Simulation summary

hexagonal Laves phase TaFe2 by revPBE → a-axis length 4.812 Å, length of lattice vector c 7.931 Å [expt.: a = 4.816, c = 7.868 Å (C14)]
hcp Cd by AM05 → a-axis length 2.946 Å, length of lattice vector c 5.620 Å [expt.: a = 2.979, c = 5.618 Å]
half-Heusler YNiSb by r2SCANh → a-axis length 6.317 Å [expt.: a = 6.312 Å (diffraction)]
ErAG (Er3Al5O12) by optB88-vdW → a-axis length 12.008 Å [expt.: a = 11.98 Å (garnet)]
MgB4 [Pnma, #62] by optB86b-vdW → a-axis length 5.482 Å, b-axis lattice constant 4.397 Å, length of lattice vector c 7.408 Å [expt.: a = 5.464, b = 4.428, c = 7.472 Å (diffraction, on the paper's own axes)]
Li2Pt3B [P4332, #212] by rVV10 → a-axis length 6.893 Å [expt.: a = 6.755 Å (filled β-Mn type)]
hexagonal Na3Sb [P63/mmc] by PBE+D3 → a-axis length 5.254 Å, length of lattice vector c 9.317 Å [expt.: a = 5.37 Å (hP8)]
α-MnMoO4 [C2/m] by DFT-r2SCAN → a-axis length 10.479 Å, b-axis lattice constant 9.472 Å, length of lattice vector c 7.146 Å, unit-cell angle β 106.75 degrees [expt.: a = 10.469, b = 9.516, c = 7.143 Å (single crystal, single-crystal X-ray diffraction, on the paper's own axes)]
TbInO3 [P63cm, #185] by revPBE → a-axis length 6.420 Å, length of lattice vector c 12.451 Å [expt.: a = 6.309, c = 12.307 Å (273 K, diffraction)]
ZnBr2 [I41/acd, #142] by RPBE (remark: it relaxed far from the starting structure) → a-axis length 13.619 Å, length of lattice vector c 21.733 Å [expt.: a = 11.389, c = 21.773 Å (diffraction)]
rutile NiF2 [P42/mnm] by revPBE+D3 (remark: D3 may have made this false) → a-axis length 4.713 Å, length of lattice vector c 3.108 Å [expt.: a = 4.651, c = 3.084 Å (tetragonal)]
CdP4 [P21/c] by revPBE+D3 → a-axis length 5.185 Å, b-axis lattice constant 5.060 Å, length of lattice vector c 7.539 Å, unit-cell angle β 99.68 degrees [expt.: a = 5.27, b = 5.19, c = 7.66 Å (X-ray diffraction, on the paper's own axes)]
BiCdO2Cl [P21/m, #11] by r2SCAN0 → a-axis length 6.104 Å, b-axis lattice constant 4.111 Å, length of lattice vector c 7.584 Å, unit-cell angle β 100.86 degrees [expt.: a = 7.588, b = 4.14, c = 6.059 Å (293 K, powder X-ray diffraction, on the paper's own axes)]
scheelite-type BaWO4 [I41/a, #88] by PBE0 → a-axis length 5.654 Å, length of lattice vector c 12.707 Å [expt.: a = 5.65, c = 12.725 Å (tetragonal)]
alpha-Ce3Al by PBE0 → a-axis length 7.165 Å, length of lattice vector c 5.442 Å [expt.: a = 7.04, c = 5.45 Å (hexagonal)]
Zn2P2S6 [C2/m, #12] by r2SCAN0 → a-axis length 5.962 Å, b-axis lattice constant 10.327 Å, length of lattice vector c 7.001 Å, unit-cell angle β 106.41 degrees [expt.: a = 5.97 Å (on the paper's own axes)]
Cu12Sb4S13 [I-43m] by MS2 → a-axis length 10.269 Å [expt.: a = 10.327 Å (tetrahedrite, 298 K, X-ray diffraction)]
SrHI3O9 [P21/c] by BLYP (remark: it relaxed far from the starting structure) → a-axis length 7.412 Å, b-axis lattice constant 16.935 Å, length of lattice vector c 7.709 Å, unit-cell angle β 91.54 degrees
KCu3S2 [C2/m, #12] by revTPSS → a-axis length 14.391 Å, b-axis lattice constant 3.823 Å, length of lattice vector c 8.239 Å, unit-cell angle β 112.63 degrees [expt.: a = 14.773, b = 3.946, c = 8.182 Å (single crystal, X-ray diffraction, on the paper's own axes)]
Ag3VO4 [C2/c, #15] by BEEF-vdW → a-axis length 10.719 Å, b-axis lattice constant 5.150 Å, length of lattice vector c 10.343 Å, unit-cell angle β 116.55 degrees [expt.: a = 10.188, b = 4.975, c = 10.201 Å (single crystal, 153 K, single-crystal X-ray diffraction, on the paper's own axes)]
famatinite-type Cu3SbSe4 by BEEF-vdW → a-axis length 5.783 Å, length of lattice vector c 11.534 Å [expt.: a = 5.645 Å (famatinite)]
La10OSe14 [I41/acd, #142] by optB86b-vdW → a-axis length 15.887 Å, length of lattice vector c 20.983 Å [expt.: a = 15.888, c = 21.014 Å (153 K, diffraction)]
Ti3O5(OH)2 [C2/m, #12] by vdW-DF-cx → a-axis length 15.965 Å, b-axis lattice constant 3.736 Å, length of lattice vector c 9.412 Å, unit-cell angle β 98.86 degrees
kesterite Cu2ZnGeS4 [I-4] by DFT-r2SCAN → a-axis length 5.309 Å, length of lattice vector c 10.533 Å [expt.: a = 5.342, c = 10.51 Å (X-ray diffraction)]
α-LaC2 by optB88-vdW → a-axis length 3.941 Å, length of lattice vector c 6.574 Å [expt.: a = 3.93, c = 6.56 Å (C11)]
MAX-phase Ti2GeC by DFT-PBEsol → a-axis length 3.052 Å, length of lattice vector c 12.892 Å [expt.: a = 3.07, c = 12.93 Å (MAX phase)]
AgAsSe2 [R-3m, #166] by vdW-DF-cx → a-axis length 3.882 Å, length of lattice vector c 19.203 Å [expt.: a = 3.915, c = 20.376 Å (diffraction)]
AgCd2GaS4 [Pmn21, #31] by DFT-r2SCAN → a-axis length 8.178 Å, b-axis lattice constant 6.926 Å, length of lattice vector c 6.631 Å [expt.: a = 8.139, b = 6.939, c = 6.601 Å (on the paper's own axes)]
RbAuCl4 [C2/c, #15] by DFT-r2SCAN → a-axis length 12.410 Å, b-axis lattice constant 5.896 Å, length of lattice vector c 9.958 Å, unit-cell angle β 101.34 degrees [expt.: b = 5.902 Å (crystal structure determination, on the paper's own axes)]
RbAg2SbS4 [P3221, #154] by PBE0 → a-axis length 6.703 Å, length of lattice vector c 16.847 Å [expt.: a = 6.63, c = 16.7 Å (diffraction)]
YbP [Fm-3m] by B3LYP → a-axis length 5.649 Å [expt.: a = 5.551 Å (diffraction)]
hexagonal close-packed Ti by optB88-vdW → a-axis length 2.920 Å, length of lattice vector c 4.620 Å [expt.: a = 2.95, c = 4.7 Å (hcp (A3))]